First-principles data

At the r2SCAN level, Mg3BN3 (magnesium boron nitride) (P4/mmm, tetragonal) (+2% uniaxial strain along [001]) shows an average transverse strain of -0.323 %. At the PBEsol level, InGa6P7 (Imm2) (+2.4% biaxial strain in the (001) plane, other dimensions held) (remark: without LO-TO splitting) shows a highest phonon wavenumber at q = 0 (without LO–TO splitting) of 359 1/cm. At the PBEsol level, α-V2O5 (Pmmn) shows a volume of 12.7 Å³/atom. In experiments on V2O5 (Pmmn), the volume is 12.65 Å³/atom (diffraction). At the SOGGA level, CsRbPdH4 (P-4n2) (remark: doubtful: it includes the strain energy of another functional's geometry) shows a formation energy from the elements of -0.28 eV per atom. According to HISS, Ca2VO3 (Immm) has a volume of 12.3 Å³/atom. At the HSE06 level, BaSrCa2P2O (I4mm, tetragonal) (+1% uniaxial strain along [001]) shows a calculated direct gap E_g,dir of 1.505 eV, a strain energy per atom of 0.614 meV per atom and a σ (uniaxial, tension positive) of 0.783 GPa. According to r²SCAN+rVV10, Hf2Mn2Al3 (P6/mmm, hexagonal) (remark: not the ground state) has a volume of 16.9 Å³/atom. According to PBEsol, WZ indium phosphide (-0.8% uniaxial strain along [11-20]) has a calculated direct gap E_g,dir of 0.611 eV. In the lab, InP (P63mc) shows a band gap of 1.42 eV (nanostructure, 300 K, photoluminescence).